compound; symmetry; case; method; remark; result; experiment
Chevrel-phase GdMo6Se8; -; -; r2SCAN; -; bulk modulus 78 GPa; -
hexagonal KCuTe; P63/mmc; -; r2SCAN; -; "volumetric mass density 4.43 g/cc; cohesive energy of the solid 3.04 eV/atom"; -
trigonal Cd2P2Se6; P-31c; -; r²SCAN+rVV10; -; "volumetric mass density 5.07 g/cc; energy relative to competing phases -87 meV atom⁻¹; cohesive energy of the solid 3.01 eV/atom"; Cd2P2Se6 (rhombohedral, R-3): density = 5.03 g/cm³ (experimental)
cubic Cs2AgInCl6; -; -; G0W0@r²SCAN; -; theoretical difference between the direct and fundamental G0W0 band gaps without excitonic effects 0.00 eV; -
orthorhombic RbLi4AlO4; C2221; -; HSE06; -; theoretical Eg (direct) 6.41 eV; -
orthorhombic perovskite CaCrO3; -; -; r2SCAN; -; "magnetization 0.00 T; energy by which FM order is favored over the best competing order -25 meV per magnetic atom"; -
monoclinic K2BaCrAs2; C2/m; -; r2SCAN; -; magnetization M 0.67 Bohr magnetons per atom; -
orthorhombic LuYAl2O6; Pmc21; -; PBE; -; volume 10.3 Å³/atom; -
tetragonal Na3RhH4; I4/mmm; start: r²SCAN; G0W0@r²SCAN; -; "minimum over k of Ec(k) − Ev(k) in r2SCAN-based G0W0 1.89 eV; r2SCAN-based G0W0 direct–fundamental gap difference 0.02 eV"; -
TiVCl6; R-3; transition: Curie; r²SCAN+U fit to orders, Monte Carlo; -; Curie temperature TC by total-energy mapping 40 K; -
tetragonal CuCdO2; I4/mcm; -; r2SCAN; -; magnetization M 0.00 Bohr magnetons per atom; -
monoclinic MgFeF6; C2/m; -; r²SCAN+U; the magnetic order is undecided; magnetization M 0.50 Bohr magnetons per atom; -
MnOCl; Pmmn; -; r²SCAN+rVV10; -; formation energy -1.79 eV/atom; -
trigonal NaLiMgSe2; P3m1; -; r²SCANh; -; formation energy -1.46 eV/atom; -
rhombohedral CaEu2H5Br; R3m; -; r2SCAN; -; volume 15.6 Å³/atom; -
orthorhombic Li2AuCl3; C222; -; HSE06; -; magnetization M 0.00 Bohr magnetons per atom; -
tetragonal CuZn2BS4; I-42m; -; PBE; -; magnetization M 0.00 Bohr magnetons per atom; -
CsAg2Sb; I41/amd; -; r2SCAN; -; "volumetric mass density 5.00 g/cc; cohesive energy of the solid 2.43 eV/atom"; -
CsBaBr3; Cmcm; -; HSE06; -; theoretical Eg (direct) 5.71 eV; -
hexagonal SrFeAlO4; P63; -; r²SCAN+U; -; volume 14.7 Å³/atom; -
orthorhombic Co2Se2ICl; Pmm2; -; r²SCAN+rVV10; the magnetic order is undecided; "highest magnetic moment on any atom 0.19 μ_B; magnetization 0.01 T; abs(P(EF)) 39 %; energy by which FM order is favored over the best competing order 0.0 meV per magnetic atom"; -
orthorhombic RhVO4; Cmcm; -; r2SCAN; -; formation energy -1.86 eV/atom; -
cubic LiTl3Cl6; Fm-3m; -; rev-vdW-DF2; -; formation energy -1.18 eV/atom; -
tetragonal LuBi2O4Br; P4/mmm; -; r²SCANh; -; theoretical bandgap 2.48 eV; -
Pd3Pt3In2Ge; P-62m; -; r2SCAN; -; "modulus of rigidity 29 GPa; Young's modulus E 81 GPa"; -
rhombohedral Gd5H7S4; R3m; -; PBE; -; "highest magnetic moment on any atom 6.76 μ_B; magnetization 0.00 T; energy by which FM order is favored over the best competing order -4 meV per magnetic atom"; -
orthorhombic La3Co; Pnma; -; r2SCAN; -; "highest magnetic moment on any atom 0.08 μ_B; magnetization 0.04 T; abs(P(EF)) 25 %; energy by which FM order is favored over the best competing order 10 meV per magnetic atom"; -
cubic Rb2MnGeCl6; Fm-3m; -; HSE06; -; formation energy -1.58 eV/atom; -
orthorhombic YbH2; Pnma; -; PBE; -; "volumetric mass density 8.69 g/cc; energy relative to competing phases -10 meV atom⁻¹; cohesive energy of the solid 2.65 eV/atom"; density = 8.09 g/cm³ (orthorhombic)
CrCl2; P21/m; -; r²SCAN+U+rVV10; -; magnetization M 0.00 Bohr magnetons per atom; -
cubic NiReF6; Fm-3m; -; r²SCAN+U; -; volume 15.3 Å³/atom; -
orthorhombic CuFeO2; Pna21; -; r²SCAN+rVV10; -; "highest magnetic moment on any atom 3.46 μ_B; magnetization 0.00 T; energy by which FM order is favored over the best competing order -277 meV per magnetic atom"; "CuFeO2 (delafosite, R-3m): ordered moment = 4.4 μB (for Fe); CuFeO2 (delafossite, rhombohedral, R-3m): saturation moment per atom = 1.25 μB (powder, in a saturating field, 8 K, pulsed-field magnetization)"